Computed values

The (100) facet of magnesium copper oxide (MgCu2O3) (#59) (thickness t = 4.1 Å) was studied in DFT-PBE, where its density of states within about 0.2 eV of the Fermi level equals 0.433 states/eV per atom and its spin polarisation near the Fermi level equals 15.54 %.
A neutral Cr vacancy in titanium chromium carbide (TiCrC2) (#166) (cell size N_atoms = 28) was studied in DFT-PBEsol, where its density of states within about 0.4 eV of the Fermi level equals 0.494 states/eV per atom.
The (110) surface of rock-salt LaAs (Fm-3m) (6.6 Å film) was studied in DFT-r2SCAN, where its density of states within about 0.2 eV of the Fermi level equals 0.462 states/eV per atom.
Within DFT-PBE, a vanadium atom occupying a Sn lattice site (site 1 of 2) in SnGeSiN4 (#6) (site fraction 1/4) is found to have a lattice constant a of 8.054 Å, a lattice constant b of 3.127 Å, a lattice constant c of 8.148 Å, a mean distance from the doped site to its 4 nearest neighbours of 1.869 Å and a change in volume per atom of -0.988 %.
Within DFT-PBE, Pt4SiGe3 (I4mm) is found to have a formation energy of -0.43 eV per atom.
Ca3Ag3P2As (#157) was studied in DFT (LDA), where its calculated gap between filled and empty levels equals 0.048 eV.
Within r2SCAN+D4, In4SbAs3 (#215) (remark: doubtful) is found to have a highest zone-centre vibration of the computed cell of 205.5 cm⁻¹.
Within DFT-PBEsol, the (11-20) facet of cadmium mercury zinc sulfide (CdHgZn2S4) (#156) (thickness t = 3.9 Å) is found to have a mean distance to the nearest neighbour of 2.292 Å, a distance between the film's outermost nuclei of 2.569 Å and a shortest distance between two atoms of 2.241 Å.
Neutral antisite S on the Se sublattice (next to 2 Sn and 1 Ta) in TaSnS2Se2 (#6) (supercell size: 24 atoms, reference: pure elements) was studied in PBE+D3(BJ), where its formation energy equals -0.39 eV.
An In atom occupying a Si lattice site (next to 6 Ni and 3 Pt) in nickel platinum silicide (NiPtSi) (#157) (site fraction 1/9) was studied in PET-OMat-S (machine-learned potential), where its substitution energy equals 1.26 eV.
Within SevenNet-0 (machine-learned potential), neutral O in an interstitial position in mercury zinc telluride (HgZnTe2) (#156) (supercell size: 36 atoms, reference: pure elements) is found to have a formation energy of -0.47 eV.
Within DFT-HSE06, a 2D sheet of Mo4S6TeSe is found to have a calculated band gap of 2.00 eV.
The (11-20) facet of GeSi3 (#160) (film thickness: 9.7 Å, termination: H) was studied in DFT-r2SCAN, where its calculated smallest direct gap equals 1.253 eV.
Within r2SCAN+D3(BJ)-ATM, the (110) facet of B1 KF (thickness t = 3.8 Å) is found to have a surface energy of 0.49 J/m².
Within Stillinger-Weber (force field), Cd2ZnSSe2 (I-4m2) is found to have a volume of 25.0 Å³ per atom.
The (001) surface of rock-salt YN (Fm-3m) (12.3 Å film) was studied in DFT-PBE, where its mean distance to the nearest neighbour equals 2.371 Å, its distance between the film's outermost nuclei equals 9.667 Å and its shortest distance between two atoms equals 2.342 Å.
Within DFT-PBEsol, the (100) surface of PtNi5 (C2/m) (6.1 Å film) is found to have a density of states within about 0.2 eV of the Fermi level of 1.835 states/eV per atom, a spin polarisation near the Fermi level of -79.52 % and a largest spin moment on one atom of 0.815 μB.
Within LAK, a neutral Al vacancy in C15 CaAl2 (Ca-rich case, periodic cell with 24 atoms) (remark: doubtful: it includes the strain energy of another functional's geometry) is found to have a formation energy of 0.97 eV.
Within DFT-PBE, SrBiO2Cl (Cmcm) is found to have a formation energy of -2.03 eV per atom.
Within vdW-DF2, a 2D sheet of 2H-WTe2 (#194) (thickness of 3 layers) is found to have an ionization energy of 4.92 eV.
Ge5Si4C3 (#8) was studied in DFT-PBE, where its formation energy equals 0.32 eV per atom.
Within DFT-PBEsol, cubic perovskite SrFeO3 is found to have a density of states within about 0.4 eV of the Fermi level of 0.242 states/eV per atom, a spin polarisation near the Fermi level of -28.27 % and a largest spin moment on one atom of 2.941 μB. When it is measured, the ordered moment is 2.96 μB (for Fe, at 2 K, by neutron diffraction, on a single crystal).
Neutral F in an interstitial position in cadmium zinc oxide (CdZnO2) (#156) (cell size N_atoms = 36) was studied in DFT-PBEsol, where its largest shift of a host atom equals 0.178 Å.
Within DFT-PBE, the (101) facet of C16 Zr2Ni (#140) (thickness t = 10.2 Å) is found to have a surface energy of 1.74 J/m².